Within GGA-PBEsol, a (100) slab of Ag₂Te₂Se [C2/m] (thickness t = 10.4 Å) is found to have a ⟨d_NN⟩ of 2.626 angstrom, a slab thickness between the outermost nuclei of 8.064 angstrom and a shortest nearest-neighbor distance of 2.530 angstrom. Within r2SCAN meta-GGA, a (101̄0) slab of MnCoGe [P6₃/mmc] (thickness t = 3.5 Å) (remark: doubtful) is found to have a surface energy of 1.68 J/m2. Within GGA-PBEsol, a slab cut parallel to the (010) plane of YPd₆Zn₅ (t_film ≈ 12 Å, surface ∥ parent {110}_tet) is found to have a work function of 4.49 eV. Within r2SCAN+D3(BJ), an ultrathin sheet of SbSeCl [R3̄m] (2-layer) is found to have a cleaving energy of 0.29 J/m2. MoNi₄ [C2/m] was studied in PET-OMat-S (machine-learned potential), where its volume per atom equals 11.9 A^3/atom. Measurements on MoNi4 (I4/m) find a volume of 11.66 Å³/atom (diffraction). Within r2SCAN meta-GGA, TiInSn [P21/m] is found to have a near-Fermi-level density of states (DOS, window half-width ≈ 0.4 eV) of 0.533 states/eV per atom. A (101) slab of Sc₆C₂Bi₃ [I4/mmm] (thickness t = 4.3 Å) was studied in r2SCAN+SOC (remark: doubtful: it includes the strain energy of another functional's geometry), where its surface energy equals 0.97 J/m2. Within r2SCAN meta-GGA, Nb₂CSe₂ [P3̄m1] is found to have a near-Fermi-level density of states (DOS, window half-width ≈ 0.2 eV) of 0.196 states/eV per atom. Ge replacing B (site 2 of 2) in BS₂ [P2₁/c] (1 in every 8 substituted) was studied in r2SCAN+D3(BJ), where its a equals 6.857 angstrom, its lattice parameter b equals 10.77 angstrom, its lattice parameter c equals 7.541 angstrom, its average distance from the dopant site to its 3 nearest neighbors equals 2.235 angstrom and its change in cell volume per atom equals 1.228 %. Ba replacing Cs in Cs₂U₂O₇ [C2/m] (x_Ba = 16.7%) was studied in GGA-PBEsol, where its a equals 14.44 angstrom, its lattice parameter b equals 4.282 angstrom, its lattice parameter c equals 7.301 angstrom, its average distance from the dopant site to its 7 nearest neighbors equals 2.836 angstrom and its change in cell volume per atom equals -3.283 %. Zr₈ZnCd₃O₂ [P1] was studied in HSE06 hybrid DFT, where its calculated E_g equals 0.00 eV. Within HSE06 hybrid DFT, La₂ZnVO₆ [R3̄] is found to have an a of 5.598 angstrom, a lattice parameter c of 13.25 angstrom, a crystal density of 6.789 g cm⁻³, a ⟨d_NN⟩ of 2.030 angstrom and a shortest nearest-neighbor distance of 1.920 angstrom. Within HSE06 hybrid DFT, the (10-10) surface of Ca2Cu3Ga [P63/mmc] (9.2 Å film) is found to have a work function of 2.42 eV. YCuBC [P4/nmm] was studied in r2SCAN meta-GGA, where its near-Fermi-level density of states (DOS, window half-width ≈ 0.2 eV) equals 0.251 states/eV per atom. Within GGA-PBEsol, Cr substituting for Mo in Hf2MoFe3 [R-3m] (1 in 4) (remark: not the ground state) is found to have a near-Fermi-level density of states (DOS, window half-width ≈ 0.4 eV) of 1.085 states/eV per atom, a spin polarization ratio near the Fermi energy of -16.16 %, a total spin moment m_s of the cell of 6.324 μ_B and a maximum local spin moment of 0.738 μ_B. Within HSE06 hybrid DFT, SrSnSe3 [C2] is found to have a calculated E_g of 0.00 eV. Within r2SCAN meta-GGA, a neutral O monovacancy (site 1 of 4) in La₅Ir₂O₁₂ [C2/m] (38-atom supercell) (remark: doubtful: the average over energy may be far from the value at the Fermi level itself, and can even change the other way) is found to have a near-Fermi-level density of states (DOS, window half-width ≈ 0.4 eV) of 0.394 states/eV per atom. A neutral Pt-on-Sb antisite defect in PtSiSb [Pbca] (24-atom simulation cell, with respect to the elemental phases) was studied in r2SCAN meta-GGA, where its formation energy equals 1.45 eV. The (100) surface of ZrWGe [Pnma] (14.0 Å film) was studied in HSEsol+SOC, where its work function equals 3.09 eV. Pb replacing Sn (3-fold site) in Sn₃O₄ [P2₁/c] (1 in every 12 substituted) was studied in PET-OMat-S (machine-learned potential) (remark: doubtful: it includes the strain energy of another functional's geometry), where its substitutional energy equals 0.38 eV. A (001) slab of KLiO [Cmce] (thickness t = 6.4 Å) was studied in GGA-PBEsol, where its E_vac − E_CBM equals 1.81 eV. Ti replacing Nb in Nb₂PdSi₂ [P4/mbm] (1 in every 12 substituted) was studied in rev-vdW-DF2, where its near-Fermi-level density of states (DOS, window half-width ≈ 0.4 eV) equals 0.560 states/eV per atom. The (110) surface of Co4Pt5Ni [P4/mmm] (3.8 Å film) was studied in GGA-PBEsol, where its net magnetic moment μ equals 1.13 μB per atom. An ultrathin sheet of PbBi₂Po₄ [R3̄m] (1 ML) was studied in DFT-LDA, where its E_vac − E_CBM equals 4.35 eV.